{"formula": "GaAl3O6", "sg": "R-3", "xc": "PBEsol", "calculated minimum vertical band gap [eV]": 4.848, "lab value": "GaAl3O6 (alloy, R-3c): band gap 7.88 eV (film, XPS energy-loss onset)"}
{"formula": "wurtzite AlN", "sg": "P63mc", "case": "Sc substituting for Al, 1 in 18", "xc": "r2SCAN+rVV10", "remark": "doubtful: it includes the strain energy of another functional's geometry", "substitutional energy [eV]": 0.22}
{"formula": "alpha-N4Si3", "sg": "No. 159", "case": "O(N) (site 2 of 4), 1/16 substitution", "xc": "revPBE", "calculated largest spacing between adjacent energy levels near the Fermi level [eV]": 4.132, "calculated energy separation between the highest filled and lowest empty states [eV]": 0.000, "lab value": "undoped N4Si3 (P31c): optical gap 5.6 eV (powder, diffuse reflectance edge)"}
{"formula": "hexagonal GaInO3", "sg": "No. 194", "case": "(10-10) facet, d_slab = 11.5 Å", "xc": "HSE06@PBE", "calculated band-gap energy [eV]": 2.57, "lab value": "bulk GaInO3 (β-Ga2O3 type, C2/m): band gap 3.3 eV (approximate)"}
{"formula": "C6Si5Sn", "sg": "No. 156", "case": "Ga(Si) (site 4 of 5), 1/15 substitution", "xc": "PBE", "remark": "doubtful", "average nearest-neighbor distance at the 4-coordinate dopant site [Å]": 2.029}
{"formula": "CrFeBr6", "sg": "R3", "case": "sheet, 1 layer", "xc": "rev-vdW-DF2", "remark": "not the ground state", "magnetic moment [Bohr magnetons per atom]": 1.00}
{"formula": "GeSi4", "sg": "No. 5", "case": "neutral O(i), Ge-rich limit, 30-atom supercell", "xc": "PBE", "remark": "doubtful: it includes the strain energy of another functional's geometry", "energy of formation [eV]": -2.24}
{"formula": "Ba3S4Sr", "sg": "No. 221", "case": "neutral V(Sr), supercell of 32 atoms", "xc": "WC", "remark": "doubtful: the moment doesn't fit the electron count, so bands are partly filled on this k-mesh", "net spin magnetisation per cell [Bohr magnetons]": 1.213, "highest spin magnetic moment among all atomic sites [Bohr magnetons]": 0.126}
{"formula": "CGeSi2", "sg": "No. 160", "case": "neutral O(i), supercell of 28 atoms", "xc": "PBE+D3(BJ)", "mean density of states in a window of roughly ±0.4 eV centred on E_F [states/eV per atom]": 0.104}
{"formula": "Mo2S3Te", "sg": "Cm", "case": "sheet, 2 layers", "xc": "r2SCAN+D3(BJ)", "cleaving energy [J m⁻²]": 0.45}
{"formula": "InSb", "case": "thin film exposing the (100) face, approx. thickness 12 Å, N instead of the outermost Sb", "xc": "r2SCAN", "remark": "doubtful", "E_vac − E_F [eV]": 4.52}
{"formula": "cubic O3SrTi", "sg": "No. 221", "xc": "rigid-ion Morse (force field)", "bulk modulus B [GPa]": 169, "lab value": "bulk modulus 179 GPa"}
{"formula": "CuO2Zn", "sg": "No. 115", "case": "Al(Zn), 1/8 substitution", "xc": "r2SCAN", "remark": "doubtful: it includes the strain energy of another functional's geometry", "substitutional energy [eV]": -4.65}
{"formula": "Mg3S2Se", "sg": "No. 157", "xc": "PBEsol", "lattice parameter along the a axis [Å]": 7.082, "c-axis lattice parameter [Å]": 6.538, "crystal density [g/cc]": 2.526, "mean nearest-neighbour (NN) spacing [Å]": 2.462, "average distance between Se and its 4 nearest neighbours [Å]": 2.553}
{"formula": "Al2AsSb", "sg": "No. 115", "case": "(100) facet, d_slab = 19.1 Å", "xc": "PBE", "electron affinity χ [eV]": 4.24}
{"formula": "rock salt ClNa", "case": "(001) facet, d_slab = 11.2 Å", "xc": "vdW-DF-cx", "electron affinity χ [eV]": 1.15, "lab value": "ClNa (rock salt, Fm-3m): electron affinity 0.5 eV (single crystal, from lowering of Na work function at Na colloids in ClNa, photoconductivity versus photoemission threshold)"}
{"formula": "InGaAlN3", "sg": "P3m1", "case": "Hg substituting for In (site 1 of 2), 1 in 6", "xc": "PBEsol", "lattice parameter along the a axis [Å]": 3.251, "c-axis lattice parameter [Å]": 16.20, "average nearest-neighbor distance at the 4-coordinate dopant site [Å]": 2.217, "relative change in mean atomic volume [%]": -0.052}
{"formula": "HfGeZr2S8", "sg": "P-42m", "case": "neutral S vacancy (3-fold site), 24-atom cell, from the pure elements", "xc": "PET-OMat-S (machine-learned potential)", "energy of formation [eV]": 1.46}
{"formula": "HfN9Nb8", "sg": "No. 44", "case": "close dopant pair", "xc": "SCAN", "remark": "doubtful: it includes the strain energy of another functional's geometry", "defect–defect interaction energy (negative if attractive) [eV]": 0.069}
{"formula": "Al4CuRu", "sg": "No. 97", "xc": "PBE", "mean density of states in a window of roughly ±0.4 eV centred on E_F [states/eV per atom]": 0.487}
{"formula": "HfSb4SrZn4", "sg": "No. 10", "xc": "r2SCAN+rVV10", "mean density of states in a window of roughly ±0.4 eV centred on E_F [states/eV per atom]": 0.325}
{"formula": "NiTeSe", "sg": "P3m1", "case": "(11-20) surface, 3.7 Å film", "xc": "LDA", "mean density of states in a window of roughly ±0.2 eV centred on E_F [states/eV per atom]": 0.451}
{"formula": "MoN2Ti", "sg": "No. 194", "case": "neutral V(Ti), supercell of 32 atoms", "xc": "PBEsol", "mean density of states in a window of roughly ±0.4 eV centred on E_F [states/eV per atom]": 0.474}
{"formula": "Ge4Hf2Si2Ta", "sg": "No. 21", "xc": "SCAN", "remark": "doubtful: it includes the strain energy of another functional's geometry", "mixing enthalpy with respect to C222 Ta3Ge4Si2 and C222 Hf3Ge4Si2 [meV/atom]": -14.81}
{"formula": "P2Pd", "sg": "No. 15", "case": "(100) facet, d_slab = 5.9 Å", "xc": "r2SCAN", "surface energy per unit area [J m⁻²]": 0.99}
{"formula": "InMnO3", "sg": "P63/mmc", "case": "neutral O vacancy (3-fold site), 30-atom cell", "xc": "vdW-DF", "remark": "not the ground state", "mean density of states in a window of roughly ±0.4 eV centred on E_F [states/eV per atom]": 0.184, "near-E_F spin polarization [%]": 7.37, "net spin magnetisation per cell [Bohr magnetons]": 23.27, "highest spin magnetic moment among all atomic sites [Bohr magnetons]": 3.664}
{"formula": "AlC2InTi4", "sg": "No. 187", "xc": "PBE", "mean density of states in a window of roughly ±0.4 eV centred on E_F [states/eV per atom]": 0.389}
{"formula": "GaPtSrZn", "sg": "No. 160", "xc": "PBEsol", "θ_D^el [K]": 224.6}
{"formula": "AlGa", "sg": "No. 12", "xc": "r2SCAN", "mean density of states in a window of roughly ±0.2 eV centred on E_F [states/eV per atom]": 0.367, "mean carrier speed at the Fermi energy [10⁵ m/s]": 13.38}
{"formula": "NbP", "sg": "No. 109", "case": "neutral V(Nb), supercell of 36 atoms", "xc": "r2SCAN", "average outward movement of the atoms coordinating the defect site [Å]": -0.006, "largest atomic shift in the host crystal [Å]": 0.061}
{"formula": "Ge2SSe", "sg": "No. 8", "case": "(010) facet, d_slab = 3.8 Å", "xc": "HSEsol", "calculated band-gap energy [eV]": 1.65, "lab value": "bulk Ge2SSe (alloy, Pnma): band gap 1.38 eV (polarised absorption and photoreflectance)"}
{"formula": "GeSb2Te4", "sg": "R3m", "case": "Sn substituting for Sb (site 2 of 2), 1 in 8", "xc": "rev-vdW-DF2", "calculated largest spacing between adjacent energy levels near the Fermi level [eV]": 0.208, "calculated energy separation between the highest filled and lowest empty states [eV]": 0.000}